Calculated properties

NaRb3H4 [Pmmm], +0.5% uniaxial strain along [010]; DFT (PBE); longest distance from Rb to its first shell of neighbours 3.090 Å; mean transverse strain -0.088 %
In3AlN4 [Cm]; DFT (PBEsol); electron effective mass 0.07 electron masses
GaInSb2 [P3m1]; DFT-LDA; formation energy -0.07 eV per atom
Cd2SiGeO6 [R-3]; PET-OMat-S (machine-learned potential); bulk modulus 197 GPa
In2AsSb [P-4m2], P = 4.5 GPa; DFT (PBE); lattice constant a 4.407 Å; lattice constant c 6.228 Å; density 5.852 g/cm³; mean distance to the nearest neighbour 2.669 Å; shortest distance from As to its first shell of neighbours 2.638 Å; longest distance from As to its first shell of neighbours 2.638 Å
wurtzite boron nitride; revPBE+D3; calculated band gap 5.40 eV; vs observed: BN (hexagonal, P63/mmc): band gap = 6.4 eV (approximate)
zirconium titanate (ZrTiO4) [P-4m2]; PBEsol+U; calculated band gap 2.81 eV; vs observed: ZrTiO4 (alloy, Pbcn): band gap = 3.65 eV (diffuse reflectance at room temperature)
Ga7AlP8 [P3m1]; revPBE; hole mass (harmonic mean over directions) 0.255 m_e
rock salt vanadium carbide; SCAN; density of states within about 0.2 eV of the Fermi level 0.534 states/eV per atom; mean Fermi velocity 4.924 10⁵ m/s
Nb4BCS2 [P-3m1]; DFT (PBEsol); calculated band gap 0.00 eV
Cs2PbZnBr6 [Pmm2], at 1 GPa; HSE06@PBE; calculated smallest direct gap 2.381 eV
stannite copper manganese tin selenide, shear strain of +3.6% between the [001] and [100] directions; DFT (PBEsol); density of states within about 0.2 eV of the Fermi level 0.215 states/eV per atom; spin polarisation near the Fermi level 8.88 %; largest spin moment on one atom 4.005 μB; energy relative to the unstrained cell 2.430 meV/atom; shear stress 0.930 GPa